DFT results

We ran r²SCAN on RbGd₂CuTe₄ (Cmcm) and found that its volume is 32.9 Å³ per atom.

When Na₃Ca₃AlAs₄ (P6₃mc) is calculated with r²SCAN+rVV10, the volume is 24.7 Å³ per atom. As measured, it has a volume of 25.07 Å³/atom (diffraction).

We ran r²SCAN on Pt₃Si (Pm3̄m) and found that its volume is 14.6 Å³ per atom.

We ran r²SCAN on Mg2Cu3Zn (P63/mmc) and found that its volume is 14.3 Å³ per atom.

When Y2Ir2Si (C2/c) is calculated with r²SCAN, the volume is 19.7 Å³ per atom.

We ran r²SCAN on Mg₆SiO₈ (Fm3̄m) and found that its volume is 9.6 Å³ per atom.

We ran r²SCAN on Mg2Pd5 (C2/c) and found that its volume is 15.3 Å³ per atom.

We ran r²SCAN on La₂PdGa (P2₁/m) (spin-unpolarized) and found that its volume is 26.8 Å³ per atom.

We ran rev-vdW-DF2 on tetrachlorodiphosphine (P2₁/c) and found that its volume is 26.9 Å³ per atom.

We ran r²SCAN on tetragonal lithium indate and found that its volume is 10.9 Å³ per atom.

When Cr₂IrAl₂B₂ (Cmmm) is calculated with r²SCAN, the volume is 10.5 Å³ per atom.

When ZrPt2Cu (P4/mmm) is calculated with r²SCAN, the volume is 15.7 Å³ per atom.

When Cd₃TeSe₂ (Cc) is calculated with r²SCAN+rVV10, the volume is 30.3 Å³ per atom.

We ran r²SCAN on Bi₅Fe₂O₁₂ (C2/m) and found that its volume is 13.7 Å³ per atom.

When Li₂SO₄·H₂O (P2₁) is calculated with r²SCAN, the volume is 10.2 Å³ per atom. As measured, it has a volume of 10.33 Å³/atom (diffraction).

We ran r²SCAN on Ni4B3 (Pnma) and found that its volume is 8.2 Å³ per atom. Experiment gives Ni4B3 (Pnma) a volume of 8.36 Å³/atom (diffraction).

When Th5Ni6 (Cmmm) is calculated with r²SCAN, the volume is 20.7 Å³ per atom.

When Ti₈C₃N₄ (C2/m) is calculated with r²SCAN, the volume is 10.4 Å³ per atom.

We ran r²SCAN on Co5B16 (Pmma) and found that its volume is 7.2 Å³ per atom.

We ran r²SCAN on L21 Au₂ZrIn (spin-unpolarized) and found that its volume is 19.4 Å³ per atom. In experiments on Au2ZrIn (Fm-3m), the volume is 19.05 Å³/atom (diffraction).

We ran r²SCAN on ZnGaPS (R3m) and found that its volume is 20.0 Å³ per atom.

When Sr3(AsO4)2 (R-3m) is calculated with r²SCAN+rVV10, the volume is 13.7 Å³ per atom.

When (CH₆N₃)(C₃H₂O₅N₅)·H₂O (P1̄) is calculated with r²SCAN+rVV10, the volume is 8.6 Å³ per atom. As measured, (CH6N3)(C3H2O5N5)·H2O (P-1) has a volume of 9.00 Å³/atom (150 K, diffraction).

We ran r²SCAN on bismuth oxysulphide (Pnnm) and found that its volume is 18.1 Å³ per atom.